Compound & Symmetry & Case & Theory & Result & measured \\
\hline
Ca4SiTe2 & #9 & - & DFT-r2SCAN & cell volume per atom 29.2 Å³/atom & - \\
Cu16TcB15S32 & #81 & - & HSEsol & ΔH_f -0.49 eV/atom & - \\
Ba2PtGeBN & Imm2 & - & r²SCAN+rVV10 & surface energy weighted by Wulff facet area fractions 0.43 J m⁻²; surface area fraction of the dominant form on the equilibrium crystal shape 70 %; flatness of the crystal's equilibrium form 4.17; elongation of the crystal's equilibrium form 1.09; formation energy ΔE_f for a 5 nm crystallite -0.833 eV/atom & - \\
Ni3Ga2Al & #191 & - & DFT-r2SCAN & total magnetic moment per atom 0.00 μ_B/atom & - \\
BAs & #186 & - & r²SCAN+rVV10 & D_calc 5.24 g/cm3; energy above the convex hull of competing phases 9 meV per atom; cohesive energy of the solid 4.79 eV/atom & BAs (F-43m): density = 5.22 g/cm³ \\
Li6Nb5WOF35 & P1 & - & r²SCAN+rVV10 & cell volume per atom 11.7 Å³/atom & - \\
CuHgBe2AlTe5 & #21 & point defect H_i & the study of a defect (r²SCAN, against HSE06's band edges) & defect formation energy (DFE) with E_F at the center of the band gap, under defect-favoring growth conditions 1.21 eV & - \\
Fe2O(PO4) & #15 & - & r²SCAN+U & D_calc 4.11 g/cm3; energy above the convex hull of competing phases 2 meV per atom & Fe2O(PO4) (α, Pnma): density = 4.039 g/cm³ (single crystal) \\
Lu3Hf13AsTe31 & #156 & - & DFT-r2SCAN & D_calc 7.38 g/cm3; energy above the convex hull of competing phases 39 meV per atom; cohesive energy of the solid 4.53 eV/atom; Fermi-level density of states 0.21 per eV per atom & - \\
K2Ti3Te4 & C2/m & - & r²SCAN+rVV10 & cell volume per atom 31.0 Å³/atom & - \\
Ga3BO6 & #62 & - & r²SCANh & calculated smallest valence-to-conduction band separation at the same k-point 4.88 eV; calculated E_g^SOC 4.78 eV; D_calc 5.77 g/cm3; energy above the convex hull of competing phases 23 meV per atom & - \\
InPO4 & P21/c & - & DFT-HSE06 & calculated smallest valence-to-conduction band separation at the same k-point 4.83 eV; calculated E_g^SOC 4.76 eV & InPO4 (orthorhombic, Cmcm): band gap = 4.5 eV \\
1T-NbS2 & - & - & r²SCAN+D4 & calculated VBM–CBM gap 0.00 eV & NbS2 (P63/mmc): band gap = 0 eV (a metal, no gap) \\
EuB2O4 & #56 & - & DFT-r2SCAN & ΔH_f -2.87 eV/atom & - \\
Ac3Au3Sb4 & #220 & - & DFT-HSE06 & calculated smallest valence-to-conduction band separation at the same k-point 1.01 eV; calculated E_g^SOC 0.76 eV & - \\
MgBe2S3 & Cc & V on Be's site & r²SCAN, against HSE06's band edges & donor level below the CBM 1.93 eV; V defect level depth (deepest level) 1.93 eV; acceptor level above the VBM 3.76 eV & - \\